Cu3VS4 (P-43m): calculated and measured properties

Volume
- calculated, DFT-HSE06: 20.33 Å³/atom
- calculated, optB88-vdW: 18.54 Å³/atom
- calculated, SevenNet-l3i5 (machine-learned potential): 17.78 Å³/atom
- calculated, DFT (LDA): 16.8 Å³/atom
- calculated, TM: 17.51 Å³/atom
- calculated, revTPSS: 17.77 Å³/atom
- calculated, DFT-PBEsol: 17.29 Å³/atom
- calculated, DFT-r2SCAN: 17.72 Å³/atom
- measured: 19.59 Å³/atom (diffraction)

Band gap
- calculated, revTPSS: 0.00 eV
- calculated, DFT (LDA): 0.00 eV
- calculated, DFT-HSE06: 2.05 eV
- calculated, DFT-r2SCAN: 0.00 eV
- calculated, optB88-vdW: 0.00 eV
- calculated, TM: 0.00 eV
- calculated, DFT-PBEsol: 0.00 eV
- measured: 1.3 eV (optical gap, at an unstated temperature, by infrared absorption)

Lattice constant a
- calculated, DFT-r2SCAN: 5.214 Å
- measured: 5.37 Å
- measured: 5.38 Å (H2_4, diffraction)
- measured: 5.391 Å (X-ray diffraction)
- measured: 5.393 Å (sulvanite)

Density
- calculated, DFT-HSE06: 3.77 g/cm³
- calculated, DFT-r2SCAN: 4.332 g/cm³
- measured: 3.94 g/cm³ (sulvanite, calculated from cell, X-ray)
- measured: 3.86 g/cm³ (sulvanite)
- measured: 4 g/cm³ (sulvanite)
- measured: 3.92 g/cm³ (sulvanite, calculated from unit cell, X-ray)